Calculated properties

| compound | symmetry | case | functional | mean atomic volume [Å^3/atom] | experimental value |
|---|---|---|---|---|---|
| BaAlGaB2O7 | R3, #146 | ε_[11-20] = +2.4%, uniaxial | DFT-PBEsol | 15.2 | - |
| NbO | R-3m, #166 | - | r²SCAN+SOC | 10.9 | NbO (Pm-3m): volume = 12.44 Å³/atom (diffraction) |
| AuPS2 | Cm, #8 | ε_[001] = +0.8%, uniaxial | r²SCAN+D3(BJ) | 21.7 | - |
| AgGa5S4Se4 | P-42m, #111 | - | OFR2 | 22.8 | - |
| dry ice (CO2) | - | pressurized to 2 GPa | r²SCAN+D3(BJ) | 12.3 | CO2 (Pa-3) at ambient pressure: volume = 14.82 Å³/atom (150 K, diffraction) |
| Pb2CdSnTe4 | P4mm, #99 | -0.8% isotropic strain within the (110) plane | optPBE-vdW | 33.3 | - |
| Pd2AuAl | P4/mmm | - | DFT (LDA) | 14.5 | - |
| Pb4SSeTe2 | Pmm2 | - | DFT-PBEsol | 30.2 | - |
| BaSrSb2As2 | Pm, #6 | - | MACE-MPA-0 (machine-learned potential) | 31.3 | - |
| V8Pd | I4/mmm | at 4.5 GPa | r²SCAN+SOC | 13.1 | - |
| SrSnSe2 | Cm, #8 | - | PET-MAD-S 1.6 (machine-learned potential) | 29.8 | - |
| WPd2 | I4/mmm, #139 | - | DFT-PBEsol | 14.8 | - |
| KAgF6 | R-3m, #166 | pressurized to 1.5 GPa | DFT-r2SCAN | 14.0 | - |
| TiSnO4 | I41/amd | - | BEEF-vdW | 12.6 | - |
| Y2ScAl6 | P6/mmm, #191 | - | DFT-HSE06 | 20.0 | - |
| Na2LiAg3C6 | R32, #155 | - | PET-OMat-S+D3(BJ) (machine-learned potential) | 19.2 | - |
| MnPd2Ga | Fm-3m, #225 | - | MACE-MPA-0 (machine-learned potential) | 15.0 | - |
| AuSbAs2 | I-42d, #122 | - | MACE-MPA-0 (machine-learned potential) | 27.8 | - |
| HgSiAsH | P3m1, #156 | - | rev-vdW-DF2 | 23.4 | - |
| zinc-blende AlP | F-43m, #216 | +1.5% isotropic strain within the (111) plane | WC | 21.1 | - |
| NbIrGe | P-6m2, #187 | - | optB88-vdW | 15.9 | NbIrGe (Pnma): volume = 15.52 Å³/atom (diffraction) |
| HfW | P4/nmm, #129 | - | DFT-r2SCAN | 18.7 | - |
| YCo2P2 | I4/mmm, #139 | -0.8% isotropic strain within the (100) plane | DFT-HSE06 | 13.5 | - |
| ZnInAlS4 | I-4 | +1.5% biaxial strain in the (100) plane | DFT-PBEsol | 22.4 | - |
| InZnRhO4 | Imma, #74 | - | r²SCAN+rVV10 | 11.7 | - |
| ReMn2Ga | Fm-3m, #225 | - | OFR2 | 12.1 | - |
| PdCu4As | F-43m | - | PET-OMAD-S (machine-learned potential) | 13.0 | - |
| Pd3PtPb4 | Pm, #6 | - | HSE12s+SOC | 21.0 | - |
| alpha-AgGaO2 | R-3m | -2% biaxial strain in the (0001) plane | vdW-DF-C09 | 11.7 | unstrained AgGaO2 (Pna21): volume = 13.59 Å³/atom (293 K, diffraction) |
| Ba2VO4 | I4/mmm | - | r²SCAN+rVV10 | 14.9 | - |
| BiSO | I4/mmm, #139 | - | r²SCANh | 18.7 | - |
| SrO2 | Immm | at 10 GPa | DFT-r2SCAN | 13.9 | SrO2 (I4/mmm) at ambient pressure: volume = 13.76 Å³/atom (diffraction) |